DFT results

Ti7C3N4 (R3m) / vdW-DF-cx (remark: doubtful: it includes the strain energy of another functional's geometry) / E_f -1.57 eV per atom
C54 TiSi2, vanadium atom occupying a Ti lattice site, 8.33% V doping / revTPSS / average DOS within approximately ±0.4 eV of the Fermi level 0.346 states/eV per atom
(110) B1 ZrN surface, 6.4 Å thin film / DFT (LDA) / average DOS within approximately ±0.2 eV of the Fermi level 0.454 states/eV per atom
YN, (001)-oriented slab, approximately 7 Å thick, with In on the outermost Y sites / DFT-PBEsol (remark: doubtful) / average DOS within approximately ±0.2 eV of the Fermi level 0.289 states/eV per atom
(100) Zr4AgCu surface (C2/m), 17.1 Å thin film / DFT (LDA) / workfunction 4.14 eV
vacancy-ordered double perovskite Cs2TeCl6 (Fm-3m), (111) surface, 18.1 Å film / optB88-vdW / E_vac − E_CBM 3.61 eV
TaNbC (P3m1) / DFT-r2SCAN (remark: doubtful) / ⟨vF⟩ 3.758 10⁵ m/s
HfSnO4 (Cmmm), (100) surface, 13.6 Å film / HSE06@PBE / calculated smallest direct gap 3.286 eV
(11-20) Al2O3 surface (R-3), 4.8 Å thin film / HSE06@PBE / ionization potential (IP) 8.27 eV
WGeSi (P4/mmm), Sn_Ge defect, 1/8 substitution / DFT-PBE / average DOS within approximately ±0.4 eV of the Fermi level 0.210 states/eV per atom
MgZnTe2 (P3m1), (11-20) surface, 11.2 Å film / DFT-PBE / γ_surf 0.23 J m-2
In6Te2Se3S (Cm), isolated sheet, number of layers: 2 / PBE+D3(BJ) / cleavage energy Ecl 0.29 J m-2
HfZrCN (R3m) / DFT-PBEsol / average DOS within approximately ±0.4 eV of the Fermi level 0.244 states/eV per atom
orthorhombic GeS, isolated sheet, number of layers: 2 / DFT-PBEsol / E_vac − E_CBM 3.54 eV [lab value: GeS (Pnma): electron affinity = 4.11 eV (photoemission ionisation energy minus band gap)]
zinc-blende InSb (F-43m) / PET-MAD-S 1.6 (machine-learned potential) / bulk modulus B0 44 GPa [lab value: bulk modulus = 47.4 GPa (zincblende)]
ordered Ga0.4Al0.6Sb (Cm), Va_Al^0 defect (site 2 of 3), relative to the pure elements, supercell of 30 atoms / DFT-PBE (remark: doubtful) / E_form 2.30 eV